First-principles data

Q: What does HSE06 hybrid DFT give for CaCl2 (space group Pa-3, #205)?
A: The theoretical smallest direct gap is 6.89 eV.
When CaCl2 (Pnnm) is measured, the band gap is 10.5 eV (single crystal, XPS and quantum yield).

Q: What does r²SCAN, from the optical spectrum give for Sn5Sb4Te3 (space group P3m1, #156) (wavelength: 633, thickness: 10)?
A: The Drude plasma frequency is 4.26 eV.

Q: What does r2SCAN meta-GGA give for LiZnGaS2 (space group R3m)?
A: The ΔEf is -0.9 eV atom⁻¹.

Task: estimate the r2SCAN meta-GGA result for MgAg7 (space group P-6m2).
Answer: ρ 9.31 g/cm³, E_hull (compound itself excluded from the hull) 10 meV/atom, cohesive energy 2.78 eV atom⁻¹ and total density of states (TDOS) at EF 0.29 per eV per atom

Task: estimate the r2SCAN meta-GGA result for SnTiSb (space group Fddd, #70).
Answer: ρ 7.28 g/cm³, cohesive energy 3.79 eV atom⁻¹ and total density of states (TDOS) at EF 0.53 per eV per atom

Q: What does r²SCAN+rVV10 give for Ga2CaP2 (space group P6_3/mmc, #194)?
A: The min ω_opt(Γ) is 60 cm⁻¹ and the highest phonon frequency at Γ with the non-analytical term correction is 366 cm⁻¹.

Task: estimate the r²SCAN+rVV10 result for NbLi3O4 (space group I-42m, #121).
Answer: theoretical smallest direct gap 5.82 eV

Q: What does r²SCAN+D4 give for BiOI (space group C2/m, #12)?
A: The volume is 27 Å³ per atom.
In experiments on BiOI (P4/nmm), the volume is 24.16 Å³/atom (diffraction).